DFT results

BaCaZr2O6 (Imm2) by HSE06 hybrid DFT → calculated least direct gap 5.31 eV
arsenic(II) sulfide (Pbcn) by HSE06 hybrid DFT → calculated least direct gap 1.25 eV
CuIn2AsTe2 (I-4m2) by HSE06+D3 → calculated least direct gap 0.78 eV, calculated band gap with spin-orbit coupling 0.58 eV, density 6.07 g/cm³, energy above competing phases 3 meV/atom
PbHg2I6 (C2/c) by HSE06 hybrid DFT → calculated least direct gap 2.76 eV, calculated band gap with spin-orbit coupling 2.19 eV
ZnInAlO4 (Cmcm) by r2SCANh → calculated least direct gap 3.34 eV, calculated band gap with spin-orbit coupling 3.17 eV, density 5.63 g/cm³, energy above competing phases 93 meV/atom
Ba3SbI3 (I4132) by HSE06 hybrid DFT → calculated least direct gap 1.93 eV, calculated band gap with spin-orbit coupling 1.81 eV
NaNbS2 (P6_3/mmc) by HSE06 hybrid DFT → calculated least direct gap 1.77 eV, calculated band gap with spin-orbit coupling 1.12 eV
Ca3Mo2O7 (Cmc2_1) by r2SCAN+U → calculated least direct gap 1.49 eV
AuGe2Si21O48 (C2) by PBE0 → calculated least direct gap 1.97 eV, density 2.92 g/cm³, energy above competing phases 71 meV/atom
Ag2InGaO4 (P-3m1) by HSE06 hybrid DFT → calculated least direct gap 2.74 eV
scandium orthovanadate (P-1) by r2SCAN+U → calculated least direct gap 3.66 eV [observed: ScVO4 (I41/amd): optical gap 3.49 eV (77 K, lowest band of the luminescence excitation spectrum)]
V2Mo2O11 (R-3m) by HSE06 hybrid DFT → calculated least direct gap 1.76 eV
CaPt3O6 (Cmmm) by HSE06 hybrid DFT → calculated least direct gap 1.15 eV, density 10.24 g/cm³, energy above competing phases -34 meV/atom
K3NbSe4 (Pnma) by HSE06 hybrid DFT → calculated least direct gap 2.66 eV
Zn(IO3)(OH) (Cc) by HSE06 hybrid DFT → calculated least direct gap 5.21 eV
BiMg2O4 (C2/m) by HSE06 hybrid DFT → calculated least direct gap 1.49 eV